Simulation summary

[PBE] In2Ga3AlN6 (Pm): formation enthalpy = -0.4 eV atom⁻¹
[r2SCAN] Ga3NP2 (P3m1): lowest optical-branch frequency at the BZ center (negative for an imaginary mode) = 76.29 1/cm
[PET-OMat-S (machine-learned potential)] YHfFe4 (F-43m): incompressibility = 91 GPa
[PBEsol] HfZr2N3 (P-6m2), (0001)-plane biaxial strain: +1%: a = 3.179 Å, c-axis lattice parameter = 16.20 Å, calculated density = 9.440 g cm⁻³, average nearest-neighbor distance ⟨dNN⟩ = 2.275 Å, min. Hf–1NN distance = 2.268 Å, distance from hafnium to the furthest atom in its first coordination sphere = 2.271 Å
[AM05] Cu2GaAlO4 (P-3m1): me* = 0.51 m_0
[PBE] Sc8YInN10 (P-1) (remark: doubtful): me* = 0.31 m_0
[HSE06] ZrNCl (R-3m), -3% biaxial strain in the (0001) plane: calculated energy gap = 2.7 eV; vs observed: unstrained ZrNCl (R-3m): band gap = 3.0 eV
[PBEsol] purple plague (AuAl2) (Fm-3m): formation enthalpy = -0.5 eV atom⁻¹; vs observed: formation enthalpy = -30.2 kcal/mol (298 K)